DFT results

Task: estimate the PBE0@PBE result for cubic perovskite PbHfO3.
Answer: calculated band gap E_g 4.22 eV
In experiments on PbHfO3 (perovskite, Pbam), the band gap is 3.4 eV (optical measurement).

Task: estimate the optB88-vdW result for ZrSiTe (space group P4/nmm) (-1% uniaxial strain along [110]).
Answer: calculated band gap E_g 0.00 eV

Q: What does RPBE give for Pb2ScVO6 (space group Amm2) (on the lattice of Pb2ScNbO6)?
A: The calculated band gap E_g is 2.33 eV.

Q: What does mBJ give for Ba2ZrSnO6 (space group P4/mmm, tetragonal) (+2.4% biaxial strain parallel to (001), zero out-of-plane strain)?
A: The calculated band gap E_g is 3.00 eV.
Experiment gives unstrained BaZr0.5Sn0.5O3 (alloy, Pm-3m) a band gap of 4.2 eV (UV-vis diffuse reflectance at room temperature).

Task: estimate the PBEsol result for B2AsSb (space group P3m1, trigonal) (-2.4% biaxial strain parallel to (0001), zero out-of-plane strain).
Answer: calculated band gap E_g 0.43 eV

Task: estimate the HSE06@PBE result for SnGeO3 (space group C2/c, monoclinic).
Answer: calculated band gap E_g 2.30 eV

Task: estimate the PBE result for CoCu3 (space group Pmmm, orthorhombic) (ε_biax = +1% in the (001) plane).
Answer: calculated band gap E_g 0.00 eV

Q: What does HSE06@PBE give for BaSrHf2O6 (space group Fm-3m)?
A: The calculated band gap E_g is 5.46 eV.

Q: What does TPSS give for TaVO4 (space group Cmmm, orthorhombic) (FM ordering)?
A: The calculated band gap E_g is 0.00 eV.

Q: What does PBEsol give for PtPdGeSi (space group Pmn21, orthorhombic)?
A: The calculated band gap E_g is 0.00 eV.

Q: What does PBEsol give for Pr2CuO4 (space group I4/mmm, tetragonal) (under uniaxial strain of -1% in the [100] direction)?
A: The calculated band gap E_g is 0.00 eV.

Task: estimate the r2SCAN result for CdHgZr2S6 (space group R32, rhombohedral) (ε_biax = +0.8% in the (0001) plane).
Answer: calculated band gap E_g 1.13 eV